r2SCAN predicts that Al3As2P in P3m1 has a V/N of 22.0 Å³/atom.
r2SCAN gives Th4N4BrCl3 in No. 107 a V/N of 20.0 Å³/atom.
LDA predicts that Rb2NaRhI4Br2 in C2/m has a V/N of 33.7 Å³/atom.
r2SCAN gives Sn3SiGe in No. 160 a V/N of 29.4 Å³/atom.
GFN1-xTB (tight binding) gives Si5C in I-4m2 (at 10 GPa) a V/N of 16.6 Å³/atom.
r2SCAN gives La4NiAl3 in No. 25 a V/N of 27.7 Å³/atom.
PBEsol+D3(BJ)+SOC predicts that wurtzite MgSe in P63mc (-4.5% biaxial strain in the (10-10) plane) has a V/N of 24.3 Å³/atom.
PBEsol predicts that CsSbCl6 (caesium hexachloroantimonate) in No. 148 (biaxial ε_∥ = -1.2%, (0001) plane) has a V/N of 29.6 Å³/atom.
PET-MAD-S 1.6 (machine-learned potential) predicts that CaCuAl in No. 189 has a V/N of 19.9 Å³/atom.
LDA predicts that Mg2Pb2SnS5 in No. 160 (at 1 GPa) has a V/N of 21.5 Å³/atom.
optB88-vdW gives RhPdCuAl in No. 216 (at 12 GPa) a V/N of 12.9 Å³/atom.
HISS predicts that YPdP in P63/mmc has a V/N of 18.6 Å³/atom.
r2SCAN gives Zn2Y2Cu2As3P in No. 8 (biaxial ε_∥ = -2%, (001) plane) a V/N of 18.7 Å³/atom.
r2SCAN gives BaCa4Cd in P4/mmm (-3% biaxial strain in the (001) plane) a V/N of 40.5 Å³/atom.
r2SCAN predicts that NbV2Pd3 in P4/mmm has a V/N of 14.6 Å³/atom.
r2SCAN predicts that LaCoPtAs2 in No. 119 (remark: doubtful) has a V/N of 19.1 Å³/atom.
In experiments on SnSe2 (P-3m1), the volume is 25.74 Å³/atom (diffraction). rVV10 gives CdI2-type stannic selenide a V/N of 27.0 Å³/atom.
PBEsol predicts that HfZrSn2Se8 in No. 119 has a V/N of 27.0 Å³/atom.
When AgGaTe2 (I-42d) is measured, the volume is 29.51 Å³/atom (diffraction). r2SCAN+rVV10 gives AgGaTe2 (silver gallium ditelluride) in No. 156 a V/N of 28.9 Å³/atom.
PET-OMAD-S (machine-learned potential) gives CN in No. 58 a V/N of 6.2 Å³/atom.
PET-MAD-S 1.6 (machine-learned potential) gives TlAt (thallium(I) astatide) in No. 225 a V/N of 46.9 Å³/atom.
PET-OMat-S (machine-learned potential) gives Sn5PbTe6 in No. 162 a V/N of 33.9 Å³/atom.
PET-OMat-S (machine-learned potential) gives In3GaAlN5 in No. 160 (biaxial ε_∥ = +1.5%, (10-10) plane) a V/N of 14.4 Å³/atom.
optB88-vdW gives In4P2AsSb in No. 156 a V/N of 29.5 Å³/atom.
HSEsol predicts that Ta2Nb3 in No. 69 has a V/N of 17.6 Å³/atom.
PET-OMAD-S+D3(BJ) (machine-learned potential) predicts that LaCl2I in No. 166 has a V/N of 28.4 Å³/atom.
r2SCAN gives NaICl2 in C2/c (+2% biaxial strain in the (001) plane) a V/N of 31.4 Å³/atom.
r2SCAN gives TaRe3 in No. 129 a V/N of 15.5 Å³/atom.
PBEsol predicts that W2AlC in P63/mmc (-1.5% biaxial strain in the (10-10) plane) has a V/N of 12.8 Å³/atom.
CAM-B3LYP predicts that CsRb2AsF6 in No. 146 has a V/N of 21.2 Å³/atom.
r2SCAN gives NiGaO3 in No. 194 a V/N of 9.9 Å³/atom.
EAM (force field) gives AgNi2Cu3 in No. 191 a V/N of 14.0 Å³/atom.